Simulation summary

(0 1 0)-oriented monoclinic NiCuAl surface [Cm, #8], d_slab = 5.5 Å by GGA-PBE → density of states within about 0.2 eV of the Fermi level 0.532 states/eV per atom
monoclinic cobalt monogermanide [C2/m, #12] by SevenNet-l3i5 (machine-learned potential) → energy of formation -0.25 eV/atom
trigonal magnesium germanium nitride (MgGeN2) [P3m1, #156], (11-20) facet, d_slab = 6.4 Å by HSE06@PBE → electron affinity 3.62 eV
(11-20)-oriented trigonal CdNiO2 surface [P3m1, #156], d_slab = 6.5 Å by GGA-PBE → net moment 0.50 μB/atom
(0 0 1)-oriented cubic PtSnSe surface [P213, #198], d_slab = 6.4 Å by PET-OMat-S (machine-learned potential) → surface energy 0.33 J/m2
orthorhombic indium monoselenide (InSe) [Pnnm, #58] by PBE0 → computed band gap 1.40 eV; vs experiment: InSe (rhombohedral, R3m): band gap 1.32 eV (indirect)
tetragonal MnFePtNi [P4mm, #99], Cr substitutional on Fe, 1-in-8 replacement by LDA → density of states within about 0.4 eV of the Fermi level 0.994 states/eV per atom, spin polarisation near the Fermi level -4.96 %, net spin moment of the cell 1.148 μB, largest spin moment on one atom 2.854 μB
orthorhombic ordered Sn0.25Si0.25Ge0.5 [Pmn21, #31], neutral Sn-site vacancy, 32-atom simulation cell by GGA-PBE → density of states within about 0.4 eV of the Fermi level 0.222 states/eV per atom
monoclinic Bi3SbTe6 [Pm, #6] by PBE+D3(BJ) → computed band gap 0.19 eV
(0 1 0)-oriented monoclinic ZnSiPAs surface [Cc, #9], d_slab = 11.6 Å by HSE06@PBE → computed smallest direct gap 1.745 eV
majindeite (Mg2Mo3O8), F substitutional on O (next to 1 Mg and 3 Mo), 1-in-16 replacement by RPBE (remark: doubtful: it includes the strain energy of another functional's geometry) → substitution energy -0.05 eV
Ga4TeSe3 [P3m1], neutral Te vacancy, 32-atom cell by PBE+D3 → computed gap between filled and empty levels 0.136 eV
Co3NiSi8 [Cmmm] by r²SCAN → density of states within about 0.4 eV of the Fermi level 0.238 states/eV per atom
orthorhombic barium titanium oxide (BaTiO3) [Amm2, #38], H substitutional on O (next to 2 Ti), with 16.7% hydrogen by r²SCAN → computed widest gap near the Fermi level 2.723 eV, computed gap between filled and empty levels 0.000 eV; vs experiment: undoped BaTiO3 (perovskite, P4mm): band gap 3.3 eV (approximate)
(1 0 0)-oriented tetragonal ordered InP0.2As0.8 surface [I-4m2, #119], d_slab = 8.6 Å by r²SCAN → surface energy 0.59 J/m2
(1 1 0)-oriented face-centered cubic titanium surface, d_slab = 8.6 Å by GGA-PBEsol → work function 3.37 eV; vs experiment: Ti (P63/mmc): work function 4.45 eV (photoelectric)
fcc Ca [Fm-3m] by SevenNet-0 (machine-learned potential) → volume 42.2 Å³/atom; vs experiment: volume 43.93 Å³/atom (298 K, diffraction)
(11-20)-oriented rhombohedral LaNi2Si surface [R-3m, #166], d_slab = 4.0 Å by GGA-PBE (remark: doubtful: it includes the strain energy of another functional's geometry) → surface energy 1.43 J/m2
(11-20)-oriented rhombohedral ordered AlP0.5Sb0.5 surface [R3m, #160], d_slab = 16.6 Å by PBE0@PBE → computed band gap 1.72 eV
orthorhombic Cd3TeSe2 [Cmc21, #36] by PW91 (remark: doubtful: it includes the strain energy of another functional's geometry) → energy of formation -0.55 eV/atom
orthorhombic Ga3As2Sb [Imm2, #44] by GGA-PBE (remark: doubtful: it includes the strain energy of another functional's geometry) → energy of formation -0.26 eV/atom
BaSrSi4 [P2/m], Ge substituting for Si (site 1 of 2), 1 in 16 by GGA-PBE (remark: doubtful: it includes the strain energy of another functional's geometry) → substitution energy -0.14 eV
(1 1 0)-oriented tetragonal NbNO surface [I41md, #109], d_slab = 5.6 Å by GGA-PBE → ionization energy 6.38 eV
orthorhombic SnGeSi8C10 [C222, #21] by GFN1-xTB (tight binding) (remark: doubtful) → hole mass (harmonic mean over directions) 0.709 m_e
trigonal TaW3S6Te2 [P3m1, #156], I substitutional on Te (9-fold site), 1-in-6 replacement by GGA-PBEsol (remark: doubtful) → density of states within about 0.4 eV of the Fermi level 0.177 states/eV per atom
stishovite (SiO2) [P42/mnm], F substituting for O, under -3.6% of biaxial strain in the (001) plane, 1 in 16 by LDA (remark: doubtful) → net spin moment of the cell 0.032 μB, largest spin moment on one atom 0.004 μB
ordered In0.5Ga0.5Te, Cd substitutional on Ga in a sheet, 1-in-9 replacement by GGA-PBE → substitution energy 0.53 eV
scheelite-type calcium molybdate by PET-OMat-S (machine-learned potential) → volume 13.4 Å³/atom; vs experiment: volume 12.98 Å³/atom (diffraction)
KMo3Te3 [P63/m], (0001) surface, 11.4 Å film by LDA → work function 4.62 eV
orthorhombic CsCuO2 [Cmcm, #63] by B3LYP → computed gap between filled and empty levels 3.170 eV
C54 titanium disilicide [Fddd, #70], neutral Ti-site vacancy, 36-atom simulation cell by r²SCAN → density of states within about 0.4 eV of the Fermi level 0.382 states/eV per atom
(0001)-oriented hexagonal sodium antimonide surface [P63/mmc, #194], d_slab = 19.1 Å by SCAN → ionization energy 2.90 eV; vs experiment: Na3Sb (P63/mmc): ionisation energy 3.1 eV (film, effective photoemission threshold of photocathode)